Computed values

tetragonal Sb1 Sr1 Ti1 (I4/mmm) (in the SrScSb lattice) was studied in GGA-PBEsol (remark: without LO-TO splitting), where its highest-frequency Γ mode without LO–TO splitting equals 192 cm^-1.
orthorhombic Bi2 Cs1 F7 (Cmmm) was studied in r²SCAN (remark: without LO-TO splitting), where its highest-frequency Γ mode without LO–TO splitting equals 451 cm^-1.
Within HSE, orthorhombic In2 S1 (Cmcm) (remark: without LO-TO splitting) is found to have a highest-frequency Γ mode without LO–TO splitting of 151 cm^-1.
Within GGA-PBEsol, tetragonal KN3 (I4/mcm) (remark: without LO-TO splitting) is found to have a highest-frequency Γ mode without LO–TO splitting of 2099 cm^-1. In experiments on KN3 (I4/mcm), the highest zone-centre phonon is 2030 cm⁻¹ (powder, IR spectroscopy).
γ-TiAl (P4/mmm) (-1% uniaxial strain along [001]) was studied in EAM (force field) (remark: without LO-TO splitting), where its highest-frequency Γ mode without LO–TO splitting equals 419 cm^-1.
Within PET-OMat-S (machine-learned potential), trigonal Se3 Sn1 Te1 Zn3 (P3m1) (remark: without LO-TO splitting) is found to have a highest-frequency Γ mode without LO–TO splitting of 201 cm^-1.
tetragonal P1 S1 Sc1 (P4/nmm) was studied in r²SCAN (remark: without LO-TO splitting), where its highest-frequency Γ mode without LO–TO splitting equals 323 cm^-1.
Within GGA-PBEsol, rhombohedral Al3 Co1 Ti2 (R-3m) (remark: without LO-TO splitting) is found to have a highest-frequency Γ mode without LO–TO splitting of 546 cm^-1.
Within GFN1-xTB (tight binding), tetragonal ordered In0.4Al0.6P (I-4m2) (remark: without LO-TO splitting) is found to have a highest-frequency Γ mode without LO–TO splitting of 391 cm^-1.
Within MACE-MPA-0 (machine-learned potential), HfZrMoCo (P4mm) (remark: without LO-TO splitting) is found to have a highest-frequency Γ mode without LO–TO splitting of 196 cm^-1.
YScSi (P4/nmm) was studied in HSE (remark: without LO-TO splitting), where its highest-frequency Γ mode without LO–TO splitting equals 277 cm^-1.
trigonal Cs4 Pb1 Sb4 Sn3 (P3m1) (under biaxial strain of -1.6% in the (10-10) plane) was studied in SevenNet-0 (machine-learned potential) (remark: without LO-TO splitting), where its highest-frequency Γ mode without LO–TO splitting equals 132 cm^-1.
rhombohedral Al5 As2 In1 N4 (R3) (under biaxial strain of +1.6% in the (0001) plane) was studied in r²SCAN (remark: without LO-TO splitting), where its highest-frequency Γ mode without LO–TO splitting equals 777 cm^-1.
Within HSE, MgTi2O4 spinel (Fd-3m) (uniaxial [001] strain of +2%, laterally clamped) (remark: without LO-TO splitting) is found to have a highest-frequency Γ mode without LO–TO splitting of 635 cm^-1.
Within PET-OMAD-S (machine-learned potential), trigonal Hg2 Mg1 S3 (P3m1) (remark: without LO-TO splitting) is found to have a highest-frequency Γ mode without LO–TO splitting of 350 cm^-1.
monoclinic Hg1 S3 Sn1 Te2 Zn3 (Cm) was studied in HSE (remark: without LO-TO splitting), where its highest-frequency Γ mode without LO–TO splitting equals 314 cm^-1.
triclinic Al2 Cd1 Se1 Te3 (P1) (in the ZnAl2SeTe3 lattice) was studied in r²SCAN (remark: without LO-TO splitting), where its highest-frequency Γ mode without LO–TO splitting equals 366 cm^-1.
Within PET-MAD-S 1.6 (machine-learned potential), Ti5W3 (Cmmm) (remark: without LO-TO splitting) is found to have a highest-frequency Γ mode without LO–TO splitting of 294 cm^-1.
trigonal Hf2 Pt1 Se8 Sn1 (P3m1) (in the Hf2SnPtS8 lattice) was studied in rVV10 (remark: without LO-TO splitting), where its highest-frequency Γ mode without LO–TO splitting equals 261 cm^-1.
Within BEEF-vdW, rhombohedral Br1 H3 S1 (R3m) (-3% [1-100] uniaxial strain) (remark: doubtful: it relaxed to a cell whose proportions differ from the given one's by over 8%; without LO-TO splitting) is found to have a highest-frequency Γ mode without LO–TO splitting of 2190 cm^-1.
tetragonal Li3 Ni1 (P4/mmm) was studied in HSE (remark: doubtful: it relaxed to a cell whose proportions differ from the given one's by over 8%; without LO-TO splitting), where its highest-frequency Γ mode without LO–TO splitting equals 367 cm^-1.
Within GAM, tetragonal Al1 Co2 Ge1 (P4/mmm) (remark: without LO-TO splitting) is found to have a highest-frequency Γ mode without LO–TO splitting of 378 cm^-1.
Within r²SCAN, Sc2PbSnO6 (R-3) (remark: without LO-TO splitting) is found to have a highest-frequency Γ mode without LO–TO splitting of 689 cm^-1.
Within r²SCAN, tetragonal Br4 Cl2 Cs2 Te1 (I4/mmm) (remark: without LO-TO splitting) is found to have a highest-frequency Γ mode without LO–TO splitting of 251 cm^-1.